Simulation summary

According to HSE06 hybrid DFT, PbSbSe₂I in C2/m, No. 12 (at 1.5 GPa) has a volume per atom of 32 Å3/atom.
According to r2SCAN+D3(BJ), C4H5BrClN3 in P-1 (+1.5% biaxial strain in the (001) plane) has a volume per atom of 12 Å3/atom. Measurements on unstrained C4H5BrClN3 (P-1) find a volume of 11.97 Å³/atom (158 K, diffraction).
According to SevenNet-l3i5 (machine-learned potential), Zr₂PdSi₂ in P4/mbm, No. 127 has a volume per atom of 17 Å3/atom.
At the SevenNet-0 (machine-learned potential) level, Cr₄ZrSe₈ in P3̄m1, No. 164 shows a volume per atom of 21 Å3/atom.
At the DFT (PBEsol) level, Ti₄AuC₂As in P6̄m2, No. 187 shows a volume per atom of 13 Å3/atom.
At the BLYP level, cubic lanthanum cobalt oxide shows a volume per atom of 12 Å3/atom. Measurements on LaCoO3 (Pm-3m) find a volume of 11.15 Å³/atom (diffraction).
At the PET-MAD-S 1.6+D3(BJ) (machine-learned potential) level, TiSn3SSe7 in P3m1 (-0.75% biaxial strain in the (0001) plane) shows a volume per atom of 24 Å3/atom.
At the DFT (PBEsol) level, Sn4SiCGe4 in P1 (+1% biaxial strain in the (001) plane) shows a volume per atom of 24 Å3/atom.
According to HSE06+D3(BJ), HfZrS₃Se in Pm, No. 6 has a volume per atom of 22 Å3/atom.
According to HSE06 hybrid DFT, KNaSr2Cl6 in R3 (+0.75% uniaxial strain along [11-20]) has a volume per atom of 32 Å3/atom.
According to r2SCAN meta-GGA, Sc₄TiCd₅ in P4/mmm, No. 123 (remark: doubtful) has a volume per atom of 21 Å3/atom.
At the DFT (PBEsol) level, MnPt₃Ni₄ in P4/mmm, No. 123 (biaxially strained by +1% in the (001) plane) (remark: not the ground state) shows a volume per atom of 13 Å3/atom.
According to PET-MAD-S 1.6+D3(BJ) (machine-learned potential), B₃Al₅Sb₇As in R3m, No. 160 has a volume per atom of 24 Å3/atom.
At the DFT (PBEsol) level, ZrTa₂Fe₃ in P4/mmm, No. 123 (↑↓↑↓ spin stacking of (100) planes) shows a volume per atom of 14 Å3/atom.
At the DFT (PBEsol) level, MoPO₅ in C2/c, No. 15 (at 4 GPa) shows a volume per atom of 12 Å3/atom. Experiment gives MoPO5 (Cc) at ambient pressure a volume of 12.23 Å³/atom (300 K, diffraction).
According to HSE06 hybrid DFT, In₃AuAl₃Ge₂ in P6̄2m, No. 189 (biaxially strained by -2.4% in the (101̄0) plane) has a volume per atom of 20 Å3/atom.